Calculated properties

compound & symmetry & theory & volume [Å³ per atom] & observed \\
\hline
tetragonal PaGeTe & P4/nmm, tetragonal & optB86b-vdW & 25 & - \\
hexagonal MoC$_2$ & P6$_3$/mmc, hexagonal & r²SCAN+D4 & 9 & - \\
tetragonal MgCuSb & I$\bar{4}$c2, tetragonal & r2SCAN meta-GGA & 20 & MgCuSb (F-43m): volume = 19.55 Å³/atom (diffraction) \\
Sc2GeSe4 & R-3m & r²SCAN+D4 & 24 & - \\
In2GaAl2O6N & P63mc & r2SCAN meta-GGA & 11 & - \\
orthorhombic Mo$_2$C & - & r2SCAN meta-GGA & 12 & - \\
trigonal BaCa$_2$O$_3$ & P$\bar{3}$m1, trigonal & r2SCAN meta-GGA & 16 & - \\
ZnCoRhO4 & Imma & r2SCAN meta-GGA & 10 & - \\